DFT results

Compound; Space group; Theory; Remark; Volume per atom [Å³ per atom]; expt.
alpha-tantalum; -; PBE0; -; 18.1; volume 18.06 Å³/atom (diffraction)
tetrapotassium hexaniobate; Pna2_1, no. 33; BLYP; -; 16.6; volume 15.55 Å³/atom (diffraction)
strontium pyroniobate; Cmc2_1, no. 36; r2SCAN0; -; 13.7; volume 13.58 Å³/atom (diffraction)
CrB-type ZrPt; -; r2SCAN+rVV10; -; 18.9; ZrPt (Pm-3m): volume 18.13 Å³/atom (diffraction)
zirconium silicate; I4_1/amd, no. 141; vdW-DF-cx; -; 11.0; volume 10.86 Å³/atom (diffraction)
defect chalcopyrite zinc gallium selenide; -; vdW-DF3-opt2; -; 24.0; -
δ-Er2S3; P21/m; MS2; -; 22.8; volume 22.95 Å³/atom (diffraction)
alpha-BaZn2As2; Pnma; r2SCAN0; -; 23.1; volume 23.19 Å³/atom (diffraction)
alpha-yttrium; -; r2SCAN+rVV10; -; 33.3; volume 33.18 Å³/atom (diffraction)
Ni2 Sn1 Zr1; Fm-3m, no. 225; r2SCAN+D3; -; 15.1; volume 15.38 Å³/atom (diffraction)
CaCl2-type calcium bromide; Pnnm, no. 58; vdW-DF-cx; -; 32.0; volume 32.74 Å³/atom (diffraction)
delta-tantalum nitride; Fm-3m, no. 225; r2SCAN+D3; -; 10.5; TaN (P6/mmm): volume 11.28 Å³/atom (diffraction)
ScPd; Pm-3m; DFT (PBE); -; 18.2; volume 17.69 Å³/atom (diffraction)
D022 vanadium trialuminide; I4/mmm, no. 139; MACE-MPA-0 (a learned potential that was trained on PBE), at its own relaxed structure and not DFT's; -; 14.2; -
cobalt phosphorus trisulfide; C2/m, no. 12; r2SCAN+D3; D3 may have made this false; 18.8; -
orthorhombic silicon disulfide; -; LAK; -; 25.2; volume 24.65 Å³/atom (diffraction)
zinc blende beryllium selenide; -; optB88-vdW; -; 17.4; -
pyrite-type silicon diarsenide; -; AM05; -; 18.1; volume 18.21 Å³/atom (diffraction)
alpha-gadolinium; -; r2SCAN+D3; -; 33.0; volume 33.10 Å³/atom (diffraction)
rutile germanium dioxide; -; HSE06 hybrid DFT; -; 9.3; volume 9.20 Å³/atom (diffraction)
orthorhombic calcium chloride; Pnnm, no. 58; BLYP; -; 30.2; volume 28.09 Å³/atom (diffraction)
titanium oxybromide; Pmmn, no. 59; optB86b-vdW; -; 17.9; volume 18.77 Å³/atom (diffraction)
Ba2 Cl2 Cu3 O4; I4/mmm, no. 139; BEEF-vdW; -; 20.6; volume 19.10 Å³/atom (diffraction)
monoclinic TaNi3; -; r2SCAN meta-GGA; -; 12.0; TaNi3 (Pmmn): volume 12.22 Å³/atom (diffraction)